DFT results

When MoSeTe in P-6m2, no. 187 (+2.25% biaxial strain in the (0001) plane, other dimensions held) is calculated with LDA, the calculated minimum direct energy gap is 0.929 eV. When W4SeTe7 in P3m1, no. 156 is calculated with HSE06@PBE, the calculated minimum direct energy gap is 1.045 eV. We ran r²SCAN+rVV10 on PbHgS2 in R3m, no. 160 and found that its calculated minimum direct energy gap is 1.210 eV. When InAlN2 in R3m, no. 160 is calculated with PBE0, the calculated minimum direct energy gap is 2.170 eV. As measured, Al0.5In0.5N (alloy, wurtzite, P63mc) has an optical gap of 2.56 eV (film, sputtered on sapphire, degenerate n-type 10^20-10^21 cm-3, Burstein-Moss shifted). We ran LDA on Cu2Ga2SSe3 in C2 and found that its calculated minimum direct energy gap is 0.386 eV. When CuGaS0.5Se1.5 (alloy, I-42d) is measured, the optical gap is 1.67 eV (absorption). When InGa2AlO6 in R3, no. 146 (+1% uniaxial strain along [1-100], other dimensions held) is calculated with LDA, the calculated minimum direct energy gap is 2.735 eV. When Mo2S3Se in P3m1, no. 156 (+1% uniaxial strain along [1-100]) is calculated with HSE06@PBE, the calculated minimum direct energy gap is 1.896 eV. When HfTiO4 in Pnc2, no. 30 (-1.2% biaxial strain in the (001) plane) is calculated with PBEsol, the calculated minimum direct energy gap is 3.204 eV. We ran PBE on CdZnSn2O6 in R3, no. 146 (+1.2% shear strain between [0001] and [11-20]) and found that its calculated minimum direct energy gap is 1.170 eV. We ran HSE06@PBE on BaSrO2 in R-3m, no. 166 (-3.6% biaxial strain in the (11-20) plane) and found that its calculated minimum direct energy gap is 3.822 eV. We ran mBJ on GaAlAsSb in P3m1, no. 156 (-2% biaxial strain in the (0001) plane) and found that its calculated minimum direct energy gap is 1.077 eV. When BiTeF in P63mc, no. 186 is calculated with GW (G₀W₀@PBE), the calculated minimum direct energy gap is 1.870 eV. We ran PBE on Pb2SSe in C2/m (+2% biaxial strain in the (001) plane) (remark: doubtful: the gap is so narrow that the bands may be crossed or inverted) and found that its calculated minimum direct energy gap is 0.326 eV. As measured, unstrained PbS0.5Se0.5 (alloy, Fm-3m) has a band gap of 0.33 eV (300 K). When GeSi2O6 in C222, no. 21 (at 3 GPa) is calculated with HSE06@PBE, the calculated minimum direct energy gap is 6.731 eV. We ran rev-vdW-DF2 on HfPtSe4 in P2/m, no. 10 (+1.5% biaxial strain in the (100) plane) and found that its calculated minimum direct energy gap is 0.560 eV. When Al2AsSb in P-4m2, no. 115 (+2% biaxial strain in the (001) plane, other dimensions held) is calculated with GW (G₀W₀@PBE), the calculated minimum direct energy gap is 0.989 eV.